SrTi2ZrO6 (P4/mmm), at 4 GPa | GGA-PBE | lattice constant a 3.879 Å | lattice constant c 7.679 Å | density 5.326 g/cm³ | mean distance to the nearest neighbour 2.070 Å | shortest distance from Sr to its first shell of neighbours 2.743 Å | longest distance from Sr to its first shell of neighbours 2.871 Å
orthorhombic magnesium silicon nitride (Pna21, No. 33), (010) plane strained biaxially by +2% | GGA-PBEsol | lattice constant a 5.382 Å | lattice constant b 6.366 Å | lattice constant c 5.094 Å | density 3.060 g/cm³ | mean distance to the nearest neighbour 1.836 Å | shortest distance from Mg to its first shell of neighbours 2.081 Å [measured: MgSiN2 (Pna21): a = 5.282, b = 6.459, c = 4.986 Å (293 K, powder XRD, on the paper's own axes); unstrained MgSiN2 (Pna21): density 3.12 g/cm³ (X-ray density, X-ray powder diffraction)]
Ti2TaCu3 (P3m1, No. 156) | LDA | lattice constant a 2.694 Å | lattice constant c 13.20 Å | density 9.354 g/cm³ | mean distance to the nearest neighbour 2.614 Å
MgSnN2 (magnesium tin nitride) (R3m, No. 160), pressure: 10 GPa | GGA-PBE | lattice constant a 3.357 Å | lattice constant c 16.51 Å | density 5.287 g/cm³ | mean distance to the nearest neighbour 2.019 Å | shortest distance from Sn to its first shell of neighbours 1.984 Å | longest distance from Sn to its first shell of neighbours 2.113 Å
MnIrGa2 (P4/mmm, No. 123) | GGA-PBEsol | lattice constant a 2.874 Å | lattice constant c 6.479 Å | density 11.99 g/cm³ | mean distance to the nearest neighbour 2.595 Å | shortest distance from Ir to its first shell of neighbours 2.607 Å | longest distance from Ir to its first shell of neighbours 3.240 Å
MoCoNiSi6 (I4mm, No. 107), pressure: 6 GPa | GGA-PBEsol | lattice constant a 3.575 Å | lattice constant c 18.57 Å | density 5.346 g/cm³ | mean distance to the nearest neighbour 2.297 Å | mean distance from the Mo site to its 8 nearest neighbours 2.561 Å
Al6P5N (P31m, No. 157) | GGA-PBEsol | lattice constant a 6.453 Å | lattice constant c 6.092 Å | density 2.500 g/cm³ | mean distance to the nearest neighbour 2.171 Å | shortest distance from N to its first shell of neighbours 1.932 Å | longest distance from N to its first shell of neighbours 1.952 Å
ZrSnSSe3, sheet | GGA-PBE | lattice constant a 3.758 Å | lattice constant b 6.696 Å | mean distance to the nearest neighbour 2.630 Å | height between the outermost atoms 3.269 Å | shortest distance from Zr to its first shell of neighbours 2.522 Å | longest distance from Zr to its first shell of neighbours 2.810 Å
Co2Ni3CuAl6 (Cm, No. 8), -3% [001] uniaxial strain | GGA-PBE | lattice constant a 12.02 Å | lattice constant b 4.151 Å | lattice constant c 6.862 Å | density 5.997 g/cm³ | mean distance to the nearest neighbour 2.441 Å | shortest distance from Cu to its first shell of neighbours 2.460 Å
Ca2BiNbO6 (P4/mmm, No. 123) | GGA-PBE | lattice constant a 4.240 Å | lattice constant c 8.415 Å | density 5.248 g/cm³ | mean distance to the nearest neighbour 2.221 Å
ZrTiH2 (Pmmm), +2% biaxial strain in the (010) plane | GGA-PBE | lattice constant a 3.130 Å | lattice constant b 3.098 Å | lattice constant c 4.895 Å | density 4.936 g/cm³ | mean distance to the nearest neighbour 1.948 Å | shortest distance from Ti to its first shell of neighbours 1.913 Å
Sc2CrRh5B2 (P4/mbm, No. 127) | GGA-PBE | lattice constant a 9.345 Å | lattice constant c 3.076 Å [measured: a = 9.337, c = 3.058 Å (diffraction)]